Calculated properties

1. ZrBeB in P6̄m2, hexagonal: PET-MAD-S 1.6 (machine-learned potential) volume 11.8 Å³ per atom
2. Pd in Fm-3m: DFT-PBEsol volume 14.6 Å³ per atom [experiment: volume 14.75 Å³/atom (diffraction)]
3. Ag₂CS₃ in Cmc2₁, orthorhombic: DFT-r2SCAN volume 19.6 Å³ per atom
4. GaLaTe₃ in P3m1, trigonal: PBE+D3(BJ) volume 34.5 Å³ per atom
5. Cr3Si-type PtNb₃: r²SCAN+rVV10 volume 17.4 Å³ per atom [experiment: volume 17.13 Å³/atom (diffraction)]
6. thortveitite-type V₂Cd₂O₇: CHGNet 0.3.0 (machine-learned potential) volume 14.9 Å³ per atom [experiment: V2Cd2O7 (P-1): volume 12.79 Å³/atom (296 K, diffraction)]
7. PdBi in P6₃/mmc, hexagonal: PET-OMAD-S (machine-learned potential) volume 22.1 Å³ per atom [experiment: volume 22.04 Å³/atom (diffraction)]
8. Cr₃Ag₃Se₂STe₃ in Cm, monoclinic: DFT-PBEsol volume 22.3 Å³ per atom
9. Al₆AsP₂Sb₃ in Cm, monoclinic: SevenNet-l3i5 (machine-learned potential) volume 25.8 Å³ per atom
10. NiSi in Pmmn, orthorhombic: PET-OMat-S (machine-learned potential) volume 11.6 Å³ per atom [experiment: NiSi (Pnma): volume 12.09 Å³/atom (diffraction)]
11. Hf6W6BiSb3 in R3: DFT-PBE volume 19.1 Å³ per atom
12. β-SrSi₂ in I4₁/amd, tetragonal: DFT-PBEsol volume 22.2 Å³ per atom [experiment: volume 22.63 Å³/atom (diffraction)]
13. CuAuCs₂O₂ in C2/m, monoclinic: MACE-MPA-0 (machine-learned potential) volume 29.1 Å³ per atom
14. Fe₂Mn in Fmmm, orthorhombic: DFT-PBEsol volume 10.7 Å³ per atom
15. ordered Sc₀.₅Al₀.₅N in C2/m, monoclinic: DFT-PBEsol volume 9.9 Å³ per atom
16. In₂CS in R3m, rhombohedral: DFT-PBE volume 21.4 Å³ per atom